Within r2SCAN0, monoclinic Cu2SiS3 is found to have a calculated band gap of 3.60 eV. In the lab, Cu2SiS3 (Cc) shows a band gap of 2.56 eV (powder). HgSb2SeSCl2 (space group Cm) was studied in HSE06 (remark: doubtful: two programs disagree under PBEsol), where its calculated band gap equals 1.74 eV. Bi12HfO20 (space group I23) was studied in GW (G0W0 from PBEsol), where its calculated band gap equals 3.13 eV. Within PBEsol, Mg8S3Se4Te (space group P4/mmm) is found to have a calculated band gap of 1.38 eV. Within LDA, C4H10Se (space group P21) (at 2 GPa) is found to have a calculated band gap of 3.68 eV. Within HSE06, CaSnSeO6 (space group P312) is found to have a calculated band gap of 4.35 eV. Within HSE06, SnTl2F2Cl4 (space group C2/m) (-1% biaxial strain in the (001) plane) is found to have a calculated band gap of 3.91 eV. NbSr2N3 (space group C2/c) (+2% biaxial strain in the (001) plane) was studied in M08-HX (remark: doubtful: the step to a band edge, which was taken from another method's bands, may not hold here), where its calculated band gap equals 5.74 eV. Within r2SCAN0, SnGeTe4 (space group P-42c) is found to have a calculated band gap of 0.38 eV. Pt2CoMo (space group Pmm2) (spins 90° spiral) was studied in HSE06, where its calculated band gap equals 0.00 eV. Within HSE06@PBE, HfZnO3 (space group R-3) (at 6 GPa) is found to have a calculated band gap of 6.01 eV. Within HSE06, MoPbF6 (space group P312) (+3% uniaxial strain along [0001]) is found to have a calculated band gap of 2.09 eV. Within HSE06, Zr2Ir3CuSi4 (space group P-4m2) is found to have a calculated band gap of 0.00 eV. Within PBEsol, WSi (space group P4/nmm) is found to have a calculated band gap of 0.00 eV. NiHfSi3 (space group Cmmm) was studied in vdW-DF3-opt2, where its calculated band gap equals 0.00 eV. Within vdW-DF2, FeCa2O3 (space group Immm) is found to have a calculated band gap of 0.00 eV. Within r2SCAN+D3(BJ), Sn2TiS6 (space group R-3) is found to have a calculated band gap of 0.32 eV. Within vdW-DF3-opt2, NaZnPbSb (space group F-43m) (on the lattice of NaHgPbSb) is found to have a calculated band gap of 0.00 eV. K4Cd4As2BiSb (space group I4mm) (-3.6% biaxial strain in the (110) plane) was studied in HSEsol, where its calculated band gap equals 0.41 eV. Within r2SCAN, InBa2O4 (space group I4/mmm) is found to have a calculated band gap of 0.00 eV. Cu4Ni5Co (space group P4/mmm) was studied in PBEsol, where its calculated band gap equals 0.00 eV. Sn2Ir2SeS (space group Pc) (+1.2% biaxial strain in the (010) plane) was studied in PBEsol, where its calculated band gap equals 0.56 eV. Te2I (space group C2/m) (+4.5% shear strain between [001] and [010]) was studied in MVS, where its calculated band gap equals 1.13 eV. In the lab, unstrained Te2I (phase not stated) shows a band gap of 0.69 eV (single crystal, thermal gap from conductivity, electrical conductivity vs temperature). PtTaSe3Te (space group Cm) (+2% biaxial strain in the (100) plane) was studied in HSE06+D3(BJ), where its calculated band gap equals 0.00 eV.